formula	symmetry	system	method	remark	cell volume per atom [Å³/atom]	experimental value
SiC	P63/mmc	-	DFT-PBEsol	-	8.4	SiC (R3m): volume = 10.33 Å³/atom (diffraction)
Pb2SnRuO6	P4/mmm	-	DFT-PBEsol	-	12.8	-
Ti3SnO8	Immm	-	LDA+U	-	10.8	-
HfTiO4	P2_1/m	-	PET-OMAD-S (machine-learned potential)	-	18.3	-
Si5Ge3	P-43m	at a pressure of 2 GPa	GFN1-xTB (tight binding)	-	22.3	-
B2 MnPt	Pm-3m	-	DFT-PBEsol	not the ground state	14.6	MnPt (P4/mmm): volume = 13.79 Å³/atom (diffraction)
FeB-type TiSi	Pnma	at 7.5 GPa	PET-OMat-S (machine-learned potential)	-	14.3	-
fluorite-type Al2Cu	Fm-3m	-	MACE-MPA-0 (machine-learned potential)	-	16.2	Al2Cu (I4/mcm): volume = 14.96 Å³/atom (diffraction)
Ag3AsSe3	R3c	-	DFT-PBE	-	25.0	volume = 23.06 Å³/atom (diffraction)
CoNiSn8	C222	-	DFT-PBE	-	23.5	-
ScNbO4	Cmmm	-0.75% uniaxial strain along [100]	DFT-PBE	-	12.0	-
BiRuO3	R3c	uniaxial strain ∥ [0001]: +2.4%	DFT-r2SCAN	-	12.3	-
ScHf2Nb	Pmm2	-0.75% biaxial strain in the (001) plane	MACE-MPA-0 (machine-learned potential)	-	21.2	-
CSi7	R3	-	DFT-PBEsol	-	15.6	-
NaAsSe2	R-3m	-	DFT-r2SCAN	-	23.1	NaAsSe2 (Pc): volume = 25.47 Å³/atom (100 K, diffraction)
BaFe2P3	P-1	-	DFT-PBE	-	19.9	-
YGaAl4N6	Cm	+1.5% biaxial strain in the (100) plane	MACE-MPA-0 (machine-learned potential)	-	12.2	-
Pb3Sn2ZnS6	P4mm	-	PET-MAD-S 1.6 (machine-learned potential)	-	25.1	-
GaAlP2	P3m1	at 10 GPa	RPBE	-	19.2	-
Ge2ZrTiO6	P4/mmm	at 2 GPa	DFT-PBE	-	12.8	-
IrNiGeSi	Pm	-	MACE-MPA-0 (machine-learned potential)	-	14.0	-
InGaSeTe	Fmmm	+1.5% equibiaxial strain in (001)	DFT-r2SCAN	-	29.3	-
AlInGa2P3As	Pm	-	PET-OMat-S (machine-learned potential)	-	22.9	-
cubic PbTiO3	Pm-3m	-	DFT-PBEsol	-	12.1	PbTiO3 (P4mm): volume = 12.63 Å³/atom (diffraction)